trigonal Te [P3121], +3.6% biaxial strain in the (0001) plane, other dimensions held by PET-OMAD-S+D3(BJ) (machine-learned potential) (remark: without LO-TO splitting) => highest optical phonon frequency at Γ 100 cm^-1; vs measured: unstrained Te (P3221): highest zone-centre phonon = 142 cm⁻¹ (Raman)
1T-NiTe2 [P-3m1], +0.75% biaxial strain in the (10-10) plane by LDA (remark: without LO-TO splitting) => highest optical phonon frequency at Γ 226 cm^-1
tetragonal ordered HgSe0.5Te0.5 [P-4m2], -4.5% uniaxial strain along [001] by MACE-MPA-0 (machine-learned potential) (remark: without LO-TO splitting) => highest optical phonon frequency at Γ 130 cm^-1
InI, two-dimensional structure, -0.5% uniaxial strain in its plane, at right angles to a shortest lattice vector by PET-OMAD-S (machine-learned potential) (remark: without LO-TO splitting) => highest optical phonon frequency at Γ 101 cm^-1
orthorhombic YTaPt2 [Amm2] by SevenNet-0 (machine-learned potential) (remark: without LO-TO splitting) => highest optical phonon frequency at Γ 169 cm^-1
rhombohedral Bi3AlO6 [R3] by SevenNet-l3i5 (machine-learned potential) (remark: without LO-TO splitting) => highest optical phonon frequency at Γ 578 cm^-1
monoclinic CaZn3O4 [Pm] by PBE (remark: without LO-TO splitting) => highest optical phonon frequency at Γ 539 cm^-1
3R-MoS2 [R3m], at 4 GPa by GFN1-xTB (tight binding) (remark: doubtful: it relaxed to a cell whose proportions differ from the given one's by over 8%; without LO-TO splitting) => highest optical phonon frequency at Γ 417 cm^-1; vs measured: MoS2 (P63/mmc) at ambient pressure: highest zone-centre phonon = 470 cm⁻¹ (300 K, infrared reflectivity)
monoclinic Na2PbO2 [C2/c] by MACE-MPA-0 (machine-learned potential) (remark: without LO-TO splitting) => highest optical phonon frequency at Γ 491 cm^-1
monoclinic SnPtS4 [P2/m], +1% biaxial strain in the (100) plane, other dimensions held by PBE+D3(BJ) (remark: without LO-TO splitting) => highest optical phonon frequency at Γ 327 cm^-1
trigonal ordered In0.5Ga0.5Sb [P3m1], +1% biaxial strain in the (0001) plane by PBEsol (remark: without LO-TO splitting) => highest optical phonon frequency at Γ 206 cm^-1
trigonal ScCu2InO4 [P-3m1] by PBE (remark: without LO-TO splitting) => highest optical phonon frequency at Γ 699 cm^-1
rhombohedral SnZrO3 [R3m], -1% biaxial strain in the (0001) plane by PBE+D3(BJ)-ATM (remark: without LO-TO splitting) => highest optical phonon frequency at Γ 592 cm^-1
CuAu-type CuInSe2 by optB88-vdW (remark: without LO-TO splitting) => highest optical phonon frequency at Γ 195 cm^-1; vs measured: CuInSe2 (I-42d): highest zone-centre phonon = 212 cm⁻¹ (unpolarised far-infrared reflectivity)
cubic Pt2Si [Fm-3m] by PBEsol (remark: without LO-TO splitting) => highest optical phonon frequency at Γ 337 cm^-1
hexagonal ZrTiCrC [P-6m2] by PET-OMat-S (machine-learned potential) (remark: without LO-TO splitting) => highest optical phonon frequency at Γ 542 cm^-1
CsCl-type TiRu, -2.4% biaxial strain in the (001) plane, other dimensions held by PBE (remark: without LO-TO splitting) => highest optical phonon frequency at Γ 246 cm^-1
monoclinic Ge4WZrO8 [P2/m] by PET-MAD-S 1.6 (machine-learned potential) (remark: without LO-TO splitting) => highest optical phonon frequency at Γ 652 cm^-1
tetragonal Sn2PbSiO8 [I-4m2] by MACE-MPA-0 (machine-learned potential) (remark: without LO-TO splitting) => highest optical phonon frequency at Γ 867 cm^-1
LuYIn2O6 [Imm2] by r2SCAN+D3(BJ) (remark: without LO-TO splitting) => highest optical phonon frequency at Γ 665 cm^-1
tetragonal Zr2N2O [I4/mmm], at 4.5 GPa by PBEsol (remark: without LO-TO splitting) => highest optical phonon frequency at Γ 794 cm^-1
rhombohedral ordered Mg0.5Cd0.5Se [R3m], on the lattice of MgZnSe2 by PET-MAD-S 1.6 (machine-learned potential) (remark: without LO-TO splitting) => highest optical phonon frequency at Γ 336 cm^-1
monoclinic ordered Al0.5In0.5N [Cm], +0.75% biaxial strain in the (001) plane by PBEsol (remark: without LO-TO splitting) => highest optical phonon frequency at Γ 692 cm^-1
rhombohedral ordered AlP0.2As0.8 [R3m], +1% biaxial strain in the (0001) plane by PBEsol (remark: without LO-TO splitting) => highest optical phonon frequency at Γ 430 cm^-1
orthorhombic Ti2TaMoSi4 [Pmm2] by PET-OMat-S (machine-learned potential) (remark: without LO-TO splitting) => highest optical phonon frequency at Γ 423 cm^-1
cubic LaYTi2S6 [Fm-3m] by SevenNet-0 (machine-learned potential) (remark: without LO-TO splitting) => highest optical phonon frequency at Γ 522 cm^-1
cubic AgGa [Pm-3m], on the lattice of IrGa by PBEsol (remark: without LO-TO splitting) => highest optical phonon frequency at Γ 199 cm^-1
rhombohedral CoAl3 [R-3m] by MACE-MPA-0 (machine-learned potential) (remark: without LO-TO splitting) => highest optical phonon frequency at Γ 274 cm^-1
monoclinic PbSi5C5Sn [Pm] by SevenNet-l3i5 (machine-learned potential) (remark: without LO-TO splitting) => highest optical phonon frequency at Γ 934 cm^-1
orthorhombic Sr2BiNbO6 [Pmm2] by SevenNet-l3i5 (machine-learned potential) (remark: without LO-TO splitting) => highest optical phonon frequency at Γ 742 cm^-1
TaNbCN [Pmm2], -1.2% biaxial strain in the (010) plane by PBEsol (remark: without LO-TO splitting) => highest optical phonon frequency at Γ 651 cm^-1
rhombohedral KAgTa2O6 [R32] by MACE-MPA-0 (machine-learned potential) (remark: doubtful; without LO-TO splitting) => highest optical phonon frequency at Γ 894 cm^-1